Formula	Symmetry	Case	measured	Method	Remark	Average volume per atom [Å³ per atom]
In6WO12	R-3, rhombohedral	+2.4% biaxial strain in the (10-10) plane	unstrained In6WO12 (R-3): volume 12.19 Å³/atom (diffraction)	MACE-MPA-0 (machine-learned potential)	-	13.2
LiO3	Imm2, orthorhombic	-	volume 9.78 Å³/atom (diffraction)	vdW-DF-cx	-	9.5
V4IrNi3	R-3m, rhombohedral	at 6 GPa	-	r²SCAN	doubtful	12.2
CoRh2Se4	C2/m, monoclinic	-	-	SevenNet-0 (machine-learned potential)	-	17.7
Y2Au3Si	Pmm2, orthorhombic	+1.5% biaxial strain in the (100) plane	-	GGA-PBEsol	-	20.5
TaVO4	Pmn2_1, orthorhombic	-	-	MACE-MPA-0 (machine-learned potential)	-	11.6
Sr4PBiSe	I4mm, tetragonal	-	-	vdW-DF-cx	-	36.5
C10H2F2O2S2	C2/c, monoclinic	-	-	r²SCAN+D3(BJ)	-	12.9
Zr4AsSe5	C2/m, monoclinic	+1.2% biaxial strain in the (001) plane	-	r²SCAN	-	24.2
C4H5N3O2	P1, triclinic	+2% uniaxial strain along [010]	unstrained C4H5N3O2 (P1): volume 9.69 Å³/atom (105 K, diffraction)	rVV10	-	9.4
Hf4BC3	Pm-3m	+2.4% uniaxial strain along [111]	-	DFT-LDA	-	12.4
LaMnSbO6	P312, trigonal	at 6 GPa	-	GGA-PBEsol	-	12.6
Sc2NAs	R-3m, rhombohedral	-	-	r²SCAN	-	15.5
Ti3MoSi4	Pmmm	-	-	PET-MAD-S 1.6 (machine-learned potential)	-	14.4
BaTa4C6	P4/mmm	+2% uniaxial strain along [110]	-	r²SCAN	-	15.2
TiPtTe4	P2/m, monoclinic	-	-	DFT-LDA	-	25.5